| Crystal | Space group | Theory | Heat of formation [eV/atom] | expt. |
|---|---|---|---|---|
| B2 GaRu | - | BEEF-vdW, with its ensemble's spread | -0.27 | formation enthalpy = -70.8 kJ/mol (give or take 0.024, by direct synthesis calorimetry) |
| K2WO4 | C2/m | r2SCAN+rVV10 | -2.39 | formation enthalpy = -1581 kJ/mol |